Simulation summary

DFT (PBEsol) gives WZ InP a m_e* of 0.03 m0. In the lab, InP (P63mc) shows an electron mass of 0.078 m_e (nanostructure, along c, magneto-photoluminescence up to 29 T).

DFT (PBE) predicts that orthorhombic Li2AgAuPd2O4 [Pmm2] (1:1 superlattice) (remark: doubtful) has a m_e* of 0.75 m0.

DFT (PBE) predicts that trigonal MgHgTe2 [P3m1] has a m_e* of 0.05 m0.

DFT (PBE) predicts that hexagonal ZnTe [P63mc] has a m_e* of 0.08 m0. When ZnTe (F-43m) is measured, the electron mass is 0.13 m_e.